Computed values

Within DFT-PBE, the (0001) surface of D019 Ti3Sn (space group P63/mmc) (4.7 Å film) is found to have a calculated energy gap of 0.0 eV.
the (010) HgZn3S4 surface (space group Cm) (3.9 Å slab) was studied in HSE06@PBE, where its calculated energy gap equals 3.6 eV.
Al6SbAs4P (space group Cm) was studied in DFT-HSE06, where its calculated energy gap equals 2.1 eV.
GaAlO3 (space group R32) was studied in r2SCAN+D4, where its calculated energy gap equals 5.0 eV. As measured, GaAlO3 (alloy, R-3c) has a band gap of 6.45 eV (film, XPS energy-loss onset).